Computed values

huntite-type B4Fe3NdO12 was studied in r2SCAN+U, where its bulk modulus equals 178 GPa.
Within r²SCAN, D8m Mo5Si3 is found to have a bulk modulus of 256 GPa. As measured, it has a bulk modulus of 242 GPa (single crystal, average of single-crystal elastic constants).
Within r²SCAN, Hf6CN5 in C2/m is found to have a bulk modulus of 273 GPa.
rhombohedral Mg3NiO4 in R-3m was studied in r2SCAN+U, where its bulk modulus equals 178 GPa.
Within r²SCAN, hexagonal Eu3Ge5 in P-62m is found to have a bulk modulus of 48 GPa.
tetragonal HfNTa in P4/nmm was studied in r²SCAN, where its bulk modulus equals 236 GPa.
Within r2SCAN+rVV10, Ba5V3O12F in P63/m is found to have a bulk modulus of 70 GPa.
orthorhombic AlAu8In2 in Immm was studied in r²SCAN, where its bulk modulus equals 81 GPa.
Within r²SCAN, Y6Pd2Zn in Immm is found to have a bulk modulus of 60 GPa.
KCu2Se2 in I4/mmm was studied in r²SCAN, where its bulk modulus equals 38 GPa.
Within GGA-PBEsol, hexagonal AsC18Ga17Nb36 in P-6m2 is found to have a bulk modulus of 192 GPa.
HfBi in P4/nmm was studied in r2SCAN+rVV10, where its bulk modulus equals 43 GPa.
tetragonal Cu2MgPd6 in P42/mnm was studied in r²SCAN, where its bulk modulus equals 159 GPa.
Within r2SCAN+rVV10, rhombohedral As4S3 in R-3m is found to have a bulk modulus of 35 GPa. In experiments on As4S3 (β, Pnma), the bulk modulus is 17 GPa (298 K, isothermal).
Within r2SCAN+rVV10, Ba3W2O9 in R-3c is found to have a bulk modulus of 85 GPa.
orthorhombic LuO3Ti in Pnma was studied in r2SCAN+U, where its bulk modulus equals 189 GPa.
Ho3Tl5 in Cmcm was studied in r²SCAN, where its bulk modulus equals 63 GPa.
Within r²SCAN, orthorhombic Ac2Ga5Ir3 in Ibam is found to have a bulk modulus of 122 GPa.
monoclinic Ag2AlZn2 in C2/c was studied in r²SCAN, where its bulk modulus equals 104 GPa.
tetragonal GeIrLa in I41md was studied in r²SCAN, where its bulk modulus equals 115 GPa.
sigma-Nb2Os was studied in r²SCAN, where its bulk modulus equals 251 GPa.
Within r2SCAN+rVV10, Hg8Zn3CoSe12 in P1 is found to have a bulk modulus of 58 GPa.
monoclinic BF8Sb in P21/c was studied in r2SCAN+rVV10, where its bulk modulus equals 13 GPa.
Within r2SCAN+rVV10, orthorhombic InLiSe2 in Pna21 is found to have a bulk modulus of 35 GPa.
monoclinic Ca2O3V in C2/m was studied in r2SCAN+U, where its bulk modulus equals 135 GPa.
Within r2SCAN+U, triclinic Ca8Fe8La8Mn7O48Zr in P1 is found to have a bulk modulus of 182 GPa.
hexagonal CoOs7 in P-6m2 was studied in r²SCAN, where its bulk modulus equals 390 GPa.
orthorhombic Ag6InSb in Pmm2 was studied in r²SCAN, where its bulk modulus equals 88 GPa.
tetragonal Ca2HSb in P4/nmm was studied in r2SCAN+rVV10, where its bulk modulus equals 46 GPa.
Within r²SCAN, orthorhombic SbSc2Se in Pnma is found to have a bulk modulus of 76 GPa.
Within GGA-PBEsol, monoclinic Al4O8Si in C2/m is found to have a bulk modulus of 191 GPa. Experimentally, Al4O8Si (mullite, Pbam) has a bulk modulus of 166.5 GPa (single crystal, 298 K, derived from single-crystal elastic constants, resonant ultrasound spectroscopy).
Within r2SCAN+rVV10, ScGa7N8 in Cm is found to have a bulk modulus of 191 GPa.